Task: estimate the r2SCAN meta-GGA result for ordered Cd0.5Zn0.5Te (I-42d, no. 122).
Answer: formation energy -0.56 eV/atom

Task: estimate the r2SCAN meta-GGA result for rhombohedral yttrium oxyfluoride.
Answer: formation energy -4.21 eV/atom
In experiments on it, the formation enthalpy is -1235 kJ/mol (powder, 298 K, oxide melt drop solution calorimetry).

Q: What does r2SCAN meta-GGA give for Ba5SiO4Cl6 (C2/c)?
A: The formation energy is -3.10 eV/atom.

Task: estimate the r2SCAN meta-GGA result for titanium monoantimonide (P63/mmc, no. 194).
Answer: formation energy -0.51 eV/atom

Q: What does r²SCAN+rVV10 give for strontium indate (Fd-3m, no. 227)?
A: The formation energy is -2.23 eV/atom.

Q: What does r2SCAN meta-GGA give for HgN2Ti3 (P63/mmc, no. 194)?
A: The formation energy is -1.40 eV/atom.

Q: What does r²SCAN+D4 give for AsLaTe (Pnma, no. 62)?
A: The formation energy is -1.52 eV/atom.

Q: What does r2SCAN meta-GGA give for CoGa2Gd (Cmcm, no. 63)?
A: The formation energy is -0.47 eV/atom.

Task: estimate the r2SCAN meta-GGA result for CaCTeO5 (Pbca).
Answer: formation energy -1.93 eV/atom

Q: What does r2SCAN meta-GGA give for Fe4GeP3Sr2 (P4mm, no. 99)?
A: The formation energy is -0.62 eV/atom.

Q: What does r2SCAN meta-GGA give for CoGa5Lu (P4/mmm, no. 123)?
A: The formation energy is -0.43 eV/atom.

Q: What does r²SCAN+rVV10 give for Cu2LiS4Sb (I-4, no. 82)?
A: The formation energy is -0.53 eV/atom.

Task: estimate the r2SCAN meta-GGA result for H6Na2Ta (P-62m, no. 189).
Answer: formation energy -0.23 eV/atom

Task: estimate the r2SCAN meta-GGA result for F6GeTi (Fm-3m, no. 225).
Answer: formation energy -3.03 eV/atom

Task: estimate the r2SCAN meta-GGA result for Ba2ZnTeO6 (Fm-3m).
Answer: formation energy -2.21 eV/atom

Q: What does r2SCAN meta-GGA give for B4FeHo (Pbam, no. 55)?
A: The formation energy is -0.61 eV/atom.

Q: What does r2SCAN meta-GGA give for Mg9Si5 (P63/m, no. 176)?
A: The formation energy is -0.13 eV/atom.

Q: What does r²SCAN+rVV10 give for Nd2NiSb2 (P63mc)?
A: The formation energy is -1.12 eV/atom.

Task: estimate the r2SCAN meta-GGA result for Au7CsK2 (Cmmm, no. 65).
Answer: formation energy -0.30 eV/atom

Q: What does r2SCAN meta-GGA give for Cu3O5Sr2 (Cmmm, no. 65)?
A: The formation energy is -1.70 eV/atom.

Q: What does r²SCAN+rVV10 give for AsGaGe (Imm2, no. 44)?
A: The formation energy is -0.24 eV/atom.

Q: What does r²SCAN+rVV10 give for Hg2ZnS3 (Cmc21)?
A: The formation energy is -0.45 eV/atom.

Task: estimate the r2SCAN meta-GGA result for Ge6Ru7Sc4 (Im-3m, no. 229).
Answer: formation energy -0.65 eV/atom

Task: estimate the r2SCAN meta-GGA result for CdGaSSb (R3m, no. 160).
Answer: formation energy -0.50 eV/atom